Calculated properties

compound  symmetry  case  method  remark  result  experiment
Mg6BiSb3 (magnesium bismuth antimonide)  Cm  -  DFT (PBEsol)  -  E_f -0.34 eV/atom  -
B1 ScS  -  -  r2SCAN meta-GGA  -  electron-phonon resistivity at 300 K 34.2 μΩ·cm  resistivity 20 μΩ cm (300 K)
ScAlN2 (scandium aluminum nitride)  C2/m  -  DFT-LDA  -  direction-averaged hole mass mh (harmonic mean) 0.480 m_e; G_Hill 85.47 GPa; Hill-averaged Young's modulus 223.8 GPa; highest Γ-point phonon frequency of the simulation cell 714.1 cm-1; Poisson's ratio (Voigt–Reuss–Hill average) 0.309; speed of sound (longitudinal, polycrystalline) 9.146 km s⁻¹  -
rock-salt TaC  -  -  PW91  -  volume per atom 11.3 Å³ per atom  volume 11.04 Å³/atom (diffraction)
Pb2CdTe3  P-3m1  -  r2SCAN meta-GGA  -  theoretical direct gap Eg,dir 1.149 eV  -
InB3N4  P-43m  -  MACE-MPA-0 (machine-learned potential)  -  E_f -0.14 eV/atom  -
NiAs-type SnCu  P6_3/mmc  -  DFT (PBEsol)  without LO-TO splitting  highest Γ-point phonon frequency 238 cm-1  -
A15 Nb3Ga  Pm-3n  -  DFT (PBE)  -  density of states N(E) averaged over approximately EF ± 0.2 eV 1.506 states/eV per atom  -
AlSb  F-43m  -3% uniaxial strain along [110]  GW (G₀W₀@PBE)  -  theoretical band gap 1.43 eV  unstrained AlSb (F-43m): band gap 1.6 eV (300 K)
GaAlP2 (gallium aluminum phosphide)  P-4m2  -  PET-OMAD-S (machine-learned potential)  -  volume per atom 20.3 Å³ per atom  -
GaYN2 (gallium yttrium nitride)  P-4m2  -  DFT (PBE)  -  theoretical band gap 0.45 eV  -
PdSe (palladium selenide)  P4_2/mmc  -  DFT (PBEsol)  -  elastic modulus C13 107.3 GPa; elastic modulus C33 184.3 GPa; elastic modulus C44 7.05 GPa; Poisson's ratio (Voigt–Reuss–Hill average) 0.438; speed of sound (longitudinal, polycrystalline) 3.698 km s⁻¹; shear sound speed (polycrystalline) 1.231 km s⁻¹  -